Calculated properties

According to PBE+D3(BJ), BGaAlSb3 (P3m1, #156) has an electronic density of states near the Fermi level (within about 0.2 eV) of 0.039 states/eV per atom.

According to PBE+D4, InGaNAs (Pm, #6) (ε_[010] = +1%, uniaxial) has an electronic density of states near the Fermi level (within about 0.2 eV) of 0.095 states/eV per atom.

At the DFT (r2SCAN) level, WSi2 (Fm-3m, #225) shows an electronic density of states near the Fermi level (within about 0.2 eV) of 0.725 states/eV per atom.

According to DFT (PBE), KMnP (P4/nmm, #129) (-3% (001) biaxial strain) (remark: not the ground state) has an electronic density of states near the Fermi level (within about 0.2 eV) of 0.648 states/eV per atom, a spin polarization ratio near the Fermi energy of -34.32 %, a largest atomic spin magnetic moment of 1.687 μ_B, a strain-induced change in total energy of 12.13 meV per atom and a half-trace of the in-plane stress tensor (compression negative) of -2.402 GPa. In experiments on unstrained KMnP (P4/nmm), the ordered moment is 3.96 μB (powder, for Mn, 12 K, neutron diffraction).

At the BLYP level, FeIrPd2 (Fm-3m, #225) shows an electronic density of states near the Fermi level (within about 0.2 eV) of 1.623 states/eV per atom, an average band velocity magnitude at EF of 2.223 10⁵ m/s, a spin polarization ratio near the Fermi energy of -6.76 % and a largest atomic spin magnetic moment of 3.157 μ_B.

At the LAK level, MoWAl (I4mm, #107) shows an electronic density of states near the Fermi level (within about 0.2 eV) of 0.731 states/eV per atom and an average band velocity magnitude at EF of 3.821 10⁵ m/s.

According to DFT (PBEsol), ScHf4N5 (I4/m, #87) (ε_[110] = -2%, uniaxial) has an electronic density of states near the Fermi level (within about 0.2 eV) of 0.254 states/eV per atom, a strain-induced change in total energy of 6.778 meV per atom and a uniaxial stress σ (positive in tension) of -9.816 GPa.

According to DFT (PBE), WReSeTe3 (P3m1, #156) has an electronic density of states near the Fermi level (within about 0.2 eV) of 0.542 states/eV per atom.

At the DFT (PBEsol) level, TbIn2Ga (Fm-3m) (on the lattice of TbAg2Ga) shows an electronic density of states near the Fermi level (within about 0.2 eV) of 1.796 states/eV per atom, an average band velocity magnitude at EF of 2.288 10⁵ m/s, a spin polarization ratio near the Fermi energy of -71.55 % and a largest atomic spin magnetic moment of 5.602 μ_B.

According to DFT (PBEsol), HfZrTiN3 (Imm2, #44) (ε_[100] = -1.6%, uniaxial) has an electronic density of states near the Fermi level (within about 0.2 eV) of 0.382 states/eV per atom, a strain-induced change in total energy of 3.458 meV per atom and a uniaxial stress σ (positive in tension) of -6.368 GPa.

At the PBE+SOC level, RuMoN2 (P-3m1, #164) shows an electronic density of states near the Fermi level (within about 0.2 eV) of 0.850 states/eV per atom.

At the SCAN level, rock-salt NbC shows an electronic density of states near the Fermi level (within about 0.2 eV) of 0.359 states/eV per atom, an average band velocity magnitude at EF of 8.334 10⁵ m/s, a Drude plasma energy ħω_p averaged over directions of 7.568 eV and an orientation-averaged ρλ product of 7.259 10⁻¹⁶ Ω m².

According to DFT (PBE), TiNi (P4/nmm) (at 7.5 GPa) has an electronic density of states near the Fermi level (within about 0.2 eV) of 1.170 states/eV per atom, an average band velocity magnitude at EF of 2.280 10⁵ m/s and a ΔH relative to P-6m2 of -210.8 meV per atom.

At the LDA+SOC level, rock-salt VN (Fm-3m, #225) shows an electronic density of states near the Fermi level (within about 0.2 eV) of 0.797 states/eV per atom and an average band velocity magnitude at EF of 4.518 10⁵ m/s.

According to DFT (r2SCAN), L12 Fe3Pt has an electronic density of states near the Fermi level (within about 0.2 eV) of 0.952 states/eV per atom, an average band velocity magnitude at EF of 3.024 10⁵ m/s, a spin polarization ratio near the Fermi energy of -74.27 % and a largest atomic spin magnetic moment of 3.062 μ_B. As measured, it has an ordered moment of 2.7 μB (Cu3Au type, for Fe, 4.2 K, atomically ordered).

At the DFT (r2SCAN) level, PdAu3Cu (P3m1) shows an electronic density of states near the Fermi level (within about 0.2 eV) of 0.318 states/eV per atom.

At the rev-vdW-DF2 level, Bi2SbGaTe6 (Cm) (+0.5% biaxial strain in the (100) plane) (remark: doubtful) shows an electronic density of states near the Fermi level (within about 0.2 eV) of 0.151 states/eV per atom.

According to PBE+D3(BJ), θ-Al2Cu (I4/mcm) has an electronic density of states near the Fermi level (within about 0.2 eV) of 0.346 states/eV per atom.

According to DFT (PBEsol), TaMo2CN2 (Amm2, #38) has an electronic density of states near the Fermi level (within about 0.2 eV) of 0.370 states/eV per atom.

At the DFT (PBEsol) level, FePd (P6_3/mmc, #194) (shear strain of +3.6% between the [1-100] and [0001] directions) shows an electronic density of states near the Fermi level (within about 0.2 eV) of 0.785 states/eV per atom, an average band velocity magnitude at EF of 3.637 10⁵ m/s, a spin polarization ratio near the Fermi energy of -63.76 %, a largest atomic spin magnetic moment of 2.841 μ_B, a strain-induced change in total energy of 3.522 meV per atom and a τ of 2.379 GPa. In the lab, unstrained FePd (CuAu (L1_0) type, ordered, P4/mmm) shows an ordered moment of 2.9 μB (for Fe, extrapolated to 0 K, neutron diffraction and magnetization).

At the rev-vdW-DF2 level, MoIr9 (P-6m2, #187) shows an electronic density of states near the Fermi level (within about 0.2 eV) of 1.071 states/eV per atom.

At the DFT (r2SCAN) level, Nb2CSi (R-3m, #166) (at a pressure of 5 GPa) shows an electronic density of states near the Fermi level (within about 0.2 eV) of 0.565 states/eV per atom and an average band velocity magnitude at EF of 4.583 10⁵ m/s.

According to DFT (LDA), MoSn2Se6 (R-3) has an electronic density of states near the Fermi level (within about 0.2 eV) of 0.456 states/eV per atom.

According to DFT (PBE), LiSi2 (P-3m1, #164) has an electronic density of states near the Fermi level (within about 0.2 eV) of 0.393 states/eV per atom, an average band velocity magnitude at EF of 5.536 10⁵ m/s, a Drude plasma energy ħω_p averaged over directions of 4.739 eV, a Drude plasma frequency for light polarized in the basal plane of 4.769 eV, a Drude plasma frequency for light polarized along c of 4.678 eV and an orientation-averaged ρλ product of 15.28 10⁻¹⁶ Ω m².